DFT results

| Compound | Symmetry | System | measured | Method | Remark | Mean atomic volume [Å^3/atom] |
|---|---|---|---|---|---|---|
| NbMoSe$_{3}$Te | P3m1 | - | - | rev-vdW-DF2 | - | 22.3 |
| SnCd$_{3}$Se$_{2}$Te$_{2}$ | C2/m | (001)-plane biaxial strain: -1% | - | DFT (PBEsol) | - | 25.2 |
| TiZrTe4 | P2/m | at 4 GPa | - | r2SCAN+D3(BJ) | - | 26.1 |
| Cs$_{4}$Au$_{6}$S$_{5}$ | P31m | at 1 GPa | Cs4Au6S5 (P31m) at ambient pressure: volume 32.04 Å³/atom (diffraction) | PET-MAD-S 1.6 (machine-learned potential) | - | 31.2 |
| TaVC | P3m1 | - | - | PET-OMat-S (machine-learned potential) | - | 12.5 |
| Zn$_{3}$SeTe$_{2}$ | C222$_{1}$ | - | - | DFT (PBEsol) | - | 25.8 |
| CdF$_{2}$ | P4$_{2}$/mnm | - | CdF2 (Fm-3m): volume 13.03 Å³/atom (diffraction) | DFT (r2SCAN) | - | 15.3 |
| Cu$_{2}$InGaO$_{4}$ | C2/m | at 7.5 GPa | - | DFT (r2SCAN) | - | 11.7 |
| kappa-Hf$_{9}$W$_{4}$S | - | (0001)-plane biaxial strain: -1% | - | MACE-MPA-0 (machine-learned potential) | - | 19.7 |
| ZrGeSi$_{2}$O$_{8}$ | C2/m | - | - | DFT (r2SCAN) | - | 9.4 |
| ReO3-type WO$_{3}$ | - | -1% [001] uniaxial strain | unstrained WO3 (P21/c): volume 13.22 Å³/atom (diffraction) | MACE-MPA-0 (machine-learned potential) | - | 14.3 |
| InAl2BSb4 | P3m1 | - | - | DFT (r2SCAN) | - | 28.1 |
| Al$_{3}$GaP$_{4}$ | I422 | at 3 GPa | - | revPBE | - | 16.1 |
| Ge | P4$_{3}$2$_{1}$2 | - | volume 20.45 Å³/atom (diffraction) | DFT (r2SCAN) | - | 21.0 |
| Ir$_{2}$Cu | I4/mcm | (001)-plane biaxial strain: -1% | - | DFT (PBEsol) | - | 13.3 |
| TaNbAsP | Imm2 | +1% [100] uniaxial strain | - | DFT (PBE) | - | 16.8 |
| HgRuP$_{2}$ | R3m | - | - | DFT (PBE) | - | 21.2 |
| MgLa$_{2}$WO$_{6}$ | R-3 | (11-20)-plane biaxial strain: +1.2% | - | DFT (r2SCAN) | - | 12.6 |
| IrO$_{2}$ | Pa-3 | - | IrO2 (P42/mnm): volume 10.68 Å³/atom (diffraction) | DFT (PBEsol) | - | 9.6 |
| FePt$_{2}$ | I4/mmm | - | - | EAM (force field) | - | 13.5 |
| In$_{2}$GaP$_{3}$ | P3m1 | (0001)-plane biaxial strain: -1% | - | DFT (PBE) | - | 24.2 |
| CoNi$_{4}$Si$_{10}$ | I4/mmm | (001)-plane biaxial strain: +1% | - | r2SCAN+rVV10 | - | 12.8 |
| MgSn5O6 | Cm | - | - | MACE-MPA-0 (machine-learned potential) | - | 18.7 |
| Ca$_{3}$NCl$_{3}$ | Pm-3m | at 2 GPa | - | PET-MAD-S 1.6+D3(BJ) (machine-learned potential) | - | 21.1 |
| epsilon-FeSi | P2$_{1}$3 | - | - | DFT (PBE) | - | 11.0 |
| fluorite-type SnO$_{2}$ | Fm-3m | - | SnO2 (P42/mnm): volume 11.92 Å³/atom (diffraction) | DFT (r2SCAN) | - | 10.9 |
| B2 RuAl | Pm-3m | +0.8% [001] uniaxial strain | unstrained RuAl (Pm-3m): volume 13.39 Å³/atom (diffraction) | DFT (PBE) | - | 13.7 |
| KNiMo2O8 | P-3m1 | - | - | PBE+U | - | 17.4 |
| BaPbLaPO$_{6}$ | F-43m | (001)-plane biaxial strain: +1% | - | DFT (PBEsol) | - | 13.6 |
| HfZrN | Cmmm | (100)-plane biaxial strain: -1.2% | - | DFT (PBE) | - | 15.6 |
| Fe | Fm-3m | - | volume 11.58 Å³/atom (diffraction) | WC | doubtful | 10.1 |
| MoReTe4 | P-6m2 | - | - | rev-vdW-DF2 | - | 25.5 |